As measured, FeVO4 (Cmcm) has a volume of 11.86 Å³/atom (diffraction).
Q: What does r²SCAN+U give for FeVO4 (C2/m)?
A: The volume per atom is 12.2 Å^3/atom.

When La2Sb (I4/mmm) is measured, the band gap is 0 eV (a metal, no gap).
Q: What does r²SCAN+rVV10 give for the lanthanum antimonide La2Sb (#139)?
A: The calculated band gap is 0.00 eV.